Computed values

AuLiO [I4/mmm] by DFT-PBE (remark: doubtful; without LO-TO splitting) => highest phonon wavenumber at q = 0 (without LO–TO splitting) 533 cm^-1
Ca2N2Zn [I4/mmm], uniaxially strained by -2.4% along [110] by DFT-PBE (remark: without LO-TO splitting) => highest phonon wavenumber at q = 0 (without LO–TO splitting) 653 cm^-1
Hg5Se4Te [I-4m2] by PET-OMat-S+D3(BJ) (machine-learned potential) (remark: without LO-TO splitting) => highest phonon wavenumber at q = 0 (without LO–TO splitting) 161 cm^-1
Al4GaP5 [I-4m2] by DFT-PBE (remark: without LO-TO splitting) => highest phonon wavenumber at q = 0 (without LO–TO splitting) 467 cm^-1
Al4Ba [I4/mmm], 4 GPa by DFT-PBEsol (remark: without LO-TO splitting) => highest phonon wavenumber at q = 0 (without LO–TO splitting) 374 cm^-1
CoRu2W [P4/mmm] by DFT-PBE (remark: without LO-TO splitting) => highest phonon wavenumber at q = 0 (without LO–TO splitting) 207 cm^-1
SiGe [Pmma], +3.6% uniaxial strain along [001], other dimensions held by DFT-PBE (remark: without LO-TO splitting) => highest phonon wavenumber at q = 0 (without LO–TO splitting) 444 cm^-1 [measured: Si0.5Ge0.5 (diamond-type random alloy, Fd-3m): highest zone-centre phonon 490 cm⁻¹ (film, 300 K, Raman scattering)]
lithium gallium oxide [P3m1] by DFT-PBE (remark: without LO-TO splitting) => highest phonon wavenumber at q = 0 (without LO–TO splitting) 707 cm^-1
CuAu-ordered AsGa2P [P-4m2] by SCAN (remark: without LO-TO splitting) => highest phonon wavenumber at q = 0 (without LO–TO splitting) 364 cm^-1
HfSnO4 [Cmmm], -2.4% uniaxial strain along [001] by PET-MAD-S 1.6+D3(BJ) (machine-learned potential) (remark: without LO-TO splitting) => highest phonon wavenumber at q = 0 (without LO–TO splitting) 792 cm^-1
cubic perovskite strontium titanium oxide by PET-OMAD-S (machine-learned potential) (remark: without LO-TO splitting) => highest phonon wavenumber at q = 0 (without LO–TO splitting) 520 cm^-1 [measured: highest zone-centre phonon 546.1 cm⁻¹ (cubic perovskite, single crystal, 300 K, FTIR reflectivity)]
Ge3Si11 [R3m] by Tersoff (force field) (remark: without LO-TO splitting) => highest phonon wavenumber at q = 0 (without LO–TO splitting) 529 cm^-1
Mg2O8Pd3 [P63mc], at the lattice parameters of Mg2Ni3O8 by DFT-PBEsol (remark: without LO-TO splitting) => highest phonon wavenumber at q = 0 (without LO–TO splitting) 790 cm^-1
CrMo2P4Ta [Pmm2] by PET-OMat-S (machine-learned potential) (remark: without LO-TO splitting) => highest phonon wavenumber at q = 0 (without LO–TO splitting) 421 cm^-1
BrO3Rb [R3m], at the lattice parameters of CsO3Br by DFT (r2SCAN) (remark: without LO-TO splitting) => highest phonon wavenumber at q = 0 (without LO–TO splitting) 790 cm^-1
Ge4TiV [F222] by PET-OMAD-S (machine-learned potential) (remark: without LO-TO splitting) => highest phonon wavenumber at q = 0 (without LO–TO splitting) 331 cm^-1